Calculated properties

Q: What does LDA give for GeNb2GaSb2 (P-4m2)?
A: The volume is 18 Å³/atom.

Q: What does r2SCAN give for ordered Sc0.5Al0.5N (P-4m2) ((001) in-plane biaxial strain of +1%)?
A: The lattice constant a is 3.294 Å, the lattice constant c is 4.602 Å, the density is 3.324 g/cm³, the mean distance to the nearest neighbour is 1.975 Å, the shortest distance from Sc to its first shell of neighbours is 2.086 Å and the longest distance from Sc to its first shell of neighbours is 2.086 Å.

Q: What does rev-vdW-DF2 give for K2NaIBr2 (Immm) (remark: doubtful: it includes the strain energy of another functional's geometry)?
A: The formation energy is -1.8 eV/atom.

Task: estimate the HSE03 result for CrAu3 (Pm-3m) (remark: not the ground state).
Answer: magnetic moment 0.0 μB/atom

Task: estimate the vdW-DF-C09 result for W3N (P6322).
Answer: density of states within about 0.2 eV of the Fermi level 0.536 states/eV per atom

Q: What does PBEsol give for RbBrF2 (R-3m)?
A: The elastic constant C44 is -0.85 GPa.

Q: What does LDA (VWN) give for TaWRu3 (Cmcm)?
A: The computed band gap is 0.0 eV.

Task: estimate the MACE-MPA-0 (machine-learned potential) result for MoSi2-type Au2Al ((001) in-plane biaxial strain of +1%) (remark: without LO-TO splitting).
Answer: highest zone-center phonon 173 cm-1

Task: estimate the r2SCAN result for TiZnBi (I4/mmm) (+3.6% shear strain between [110] and [001]).
Answer: lowest optical phonon at the zone centre (negative if imaginary) 67.50 cm⁻¹

Task: estimate the RPA@r2SCAN result for K3H2F (I4/mmm).
Answer: formation energy -1.2 eV/atom

Q: What does r2SCAN give for ordered LiMg0.5Hg0.5N (R3m)?
A: The volume is 12 Å³/atom.

Task: estimate the HSE06 result for ordered Ge0.8Sn0.2Se0.6Te0.4 (R3m).
Answer: computed smallest direct gap 0.858 eV

Task: estimate the HISS result for layered perovskite strontium pyroniobate (Cmc21).
Answer: computed band gap 4.9 eV
In experiments on it, the band gap is 3.87 eV (layered perovskite, powder, UV-vis diffuse reflectance spectroscopy).

Q: What does PBEsol give for BaCu2O2 (I41/amd) (remark: doubtful)?
A: The mean electronic relative permittivity is 6.264 and the long-wavelength refractive index (mean over directions) is 2.503.

Task: estimate the r2SCAN result for VCoGe (P63/mmc).
Answer: volume 12 Å³/atom

Task: estimate the PBEsol result for KFeF6 (R-3m).
Answer: shear modulus (Hill average) 6.88 GPa, Young's modulus (Hill average) 18.10 GPa, elastic constant C11 25.57 GPa, elastic constant C12 13.07 GPa, elastic constant C13 8.55 GPa and elastic constant C33 35.53 GPa